First-principles data

Crystal  Symmetry  System  Functional  Remark  Result  lab value
Ni₂Si₂Zr  I4/mmm, No. 139  strained +4.5% in shear between [100] and [001]  r2SCAN  -  calculated band gap 0.00 eV  -
HfS₅TeZr₂  P1, No. 1  (001)-plane biaxial strain: +2%  LC-ωPBE  -  calculated band gap 6.21 eV  -
TaAlRu  Pmma  -  PET-OMAD-S (machine-learned potential)  -  shear modulus (Hill average) 84.26 GPa; Young's modulus (Hill average) 220.4 GPa; Poisson's ratio (Hill average) 0.308; longitudinal speed of sound in a polycrystal 5.208 km/s; transverse speed of sound in a polycrystal 2.744 km/s; elastic Debye temperature 368.1 K  -
SeTl₂  P3̄m1, No. 164  keeping the In₂Se lattice  PBEsol  doubtful  mean Fermi velocity 8.951 10⁵ m/s  -
Lu₂OSn  P4/nmm, No. 129  -  r2SCAN  -  lattice constant a 4.398 Å; lattice constant c 8.542 Å; density 9.742 g/cm³; mean distance to the nearest neighbour 2.470 Å; shortest distance from O to its first shell of neighbours 2.239 Å; longest distance from O to its first shell of neighbours 2.281 Å  -
ordered MgSe₀.₁₂₅Te₀.₈₇₅  Pmm2, No. 25  -  r2SCAN  -  density 3.696 g/cm³; mean distance to the nearest neighbour 2.744 Å; lattice constant a 4.528 Å; lattice constant b 9.064 Å; lattice constant c 12.77 Å; mean distance from the Mg site to its 4 nearest neighbours 2.773 Å  -
Hf3Si  Cmcm  -  r2SCAN  -  volume 19.1 Å³ per atom  -
C₆H₆Br₂N₂O  P1̄, No. 2  -  HSE06+D3  -  volume 12.4 Å³ per atom  -
CdCrIO₆  P3̄1c, No. 163  in the ferromagnetic phase  PBEsol  -  formation energy -1.09 eV per atom  -
Al₆CuRu₂  Immm, No. 71  keeping the Ag₂CuAl₆ lattice  r2SCAN  -  mean distance to the nearest neighbour 2.544 Å; mean distance from the Ru site to its 8 nearest neighbours 2.559 Å  -
CrMnAs  P4/nmm  -  LDA  doubtful: it includes the strain energy of another functional's geometry  formation energy -0.01 eV per atom  -
In2NiAu3Sn3  P3m1  -  vdW-DF3-opt2  -  density of states within about 0.2 eV of the Fermi level 0.451 states/eV per atom  -
K₂O₆RuTa  Fm3̄m, No. 225  -  MACE-MPA-0 (machine-learned potential)  not the ground state  lowest optical phonon at the zone centre (negative if imaginary) 140.4 cm⁻¹  -
CoNi₇  Fm3̄m, No. 225  -  HSE06  doubtful: it includes the strain energy of another functional's geometry  formation energy -0.08 eV per atom  -
ordered Cd₂PdGa₀.₅Al₀.₅  P6̄m2, No. 187  -  PBEsol  -  formation energy -0.34 eV per atom  -
CrMo₄Nb  Cmmm, No. 65  -  r2SCAN  -  volume 15.3 Å³ per atom  -
ordered Hg₀.₄Mg₀.₆Te  R3m, No. 160  -  r2SCAN  -  mean electron effective mass 0.08 electron masses  -
FeSi₂Zr₂  C2/m, No. 12  -  r2SCAN  -  density of states within about 0.2 eV of the Fermi level 0.484 states/eV per atom; shear modulus (Hill average) 108.4 GPa; Young's modulus (Hill average) 267.0 GPa; Poisson's ratio (Hill average) 0.232; longitudinal speed of sound in a polycrystal 7.125 km/s; transverse speed of sound in a polycrystal 4.210 km/s  -
Al₃CuPt₄  Pmmm, No. 47  under 1.5 GPa  PBEsol  -  density of states within about 0.2 eV of the Fermi level 0.256 states/eV per atom  -
CoGeLa  P4/nmm, No. 129  -  rVV10  -  volume 21.1 Å³ per atom  volume 20.60 Å³/atom (diffraction)
wurtzite-stannite Ag₂HgSe₄Sn  -  +2% strain applied along the [010] axis  r2SCAN  -  longest distance from Ag to its first shell of neighbours 2.688 Å; mean transverse strain -0.734 %  -
omega-Ti  -  -  r2SCAN  -  density of states within about 0.2 eV of the Fermi level 0.841 states/eV per atom; mean Fermi velocity 2.153 10⁵ m/s  -
Ag₂CdSe₂SiTe₂  Cm, No. 8  -  PBEsol  -  energy relative to the Fmm2 order -4.034 meV/atom  -
AlCuS₂  P4₂/m, No. 84  -  r2SCAN  -  mean electron effective mass 0.58 electron masses  AlCuS2 (I-42d): electron mass 0.12 m_e (single crystal, exciton reflectivity analysis)